Simulation summary

We ran PBE on VNbC₂ (No. 187) (under 10 GPa pressure) and found that its volume is 10.1 Å³/atom. When La₂Mn₃AuSi₄ (No. 115) ((001) plane strained biaxially by +1.5%) is calculated with LDA, the volume is 16.9 Å³/atom. We ran LDA on InAuSb2 (P3m1) and found that its volume is 30.0 Å³/atom. In the lab, As (R-3m) shows a volume of 21.33 Å³/atom (78 K, diffraction). When As (No. 221) is calculated with LDA, the volume is 19.2 Å³/atom. When ScInN2 (Pmmn) is calculated with MS2, the volume is 12.0 Å³/atom. When NaTl (Fd-3m) is measured, the volume is 25.97 Å³/atom (diffraction). We ran PBEsol on NaTl (Fd-3m) and found that its volume is 26.5 Å³/atom. We ran MACE-MPA-0 (machine-learned potential) on In₂GaBTe₆ (No. 187) and found that its volume is 30.4 Å³/atom. When BiSbSe₂Te (No. 160) is calculated with PET-OMat-S+D3(BJ) (machine-learned potential), the volume is 29.0 Å³/atom. When CdTe₅ (No. 53) is calculated with PBE+D3(BJ), the volume is 30.8 Å³/atom. We ran PBE+D3(BJ)-ATM on RbGeBr₂I (No. 123) and found that its volume is 35.3 Å³/atom. In experiments on Cs2SnCl6 (Fm-3m), the volume is 30.78 Å³/atom (diffraction). When vacancy-ordered double perovskite Cs₂SnCl₆ (No. 225) is calculated with PBE, the volume is 34.6 Å³/atom. When ordered InP₀.₇₅Sb₀.₂₅ (No. 38) is calculated with r²SCAN, the volume is 28.0 Å³/atom.